Calculated properties

With HSE06+D3, we obtain for O3 P4 in Pnma a calculated energy gap of 2.94 eV.
With HSE06 hybrid DFT, we obtain for Li3 O16 Sc1 Ti5 Zn3 in P21 a calculated lowest direct bandgap of 4.83 eV, a D_calc of 4.23 g/cm³ and a formation energy ΔE_cp relative to the most competing phases of 2 meV/atom.
When Sr2SnO4 (I4/mmm) is measured, the bulk modulus is 122 GPa (powder, synchrotron XRD in a diamond anvil cell). With r2SCAN meta-GGA, we obtain for strontium orthostannate in Pbam an incompressibility of 116 GPa.
Calculations on the (110) surface of Zr2Co in I4/mcm with r2SCAN meta-GGA yield an E_vac − E_F of 3.43 eV.
In the lab, MgTiO3 (R-3) shows a thermal conductivity of 6.7 W/(m K) (ceramic, 298 K, 1.7% porosity). Calculations on lithium niobate-type magnesium titanate with r2SCAN meta-GGA yield a κ_L along a at 300 K (BTE, r2SCAN) of 12.75 W/m·K, a lattice thermal conductivity along the b axis at 300 K (BTE, r2SCAN) of 12.75 W/m·K, a lattice thermal conductivity along [001] at 300 K obtained by solving the BTE with r2SCAN force constants of 12.20 W/m·K, a phonon mean free path at 50% cumulative lattice thermal conductivity at 300 K (BTE, r2SCAN) of 31.2 nm, an isotopically pure average lattice thermal conductivity at 300 K (r2SCAN, BTE) of 12.72 W/m·K and a 4-phonon to total scattering rate ratio for heat-carrying modes (phonon BTE, r2SCAN, 300 K) of 4.0 %.
Calculations on Sc3Fe in Cmcm with r2SCAN, from the optical spectrum yield a conduction-electron plasma energy of 1.48 eV.
With r2SCAN meta-GGA, we obtain for the (010) surface of Sr2InNbO6 in P21/c a surface energy of 1.28 J/m^2.
Calculations on Ag2 As1 K1 O4 in I-42m (gap: HSE06, wavelength: 589, thickness: 500) with r2SCAN with independent particles and HSE06's gap, at long wavelengths yield an index of refraction n(λ → ∞) at the independent-particle level of 1.875 and a long-wavelength birefringence in the independent-particle approximation of 0.032.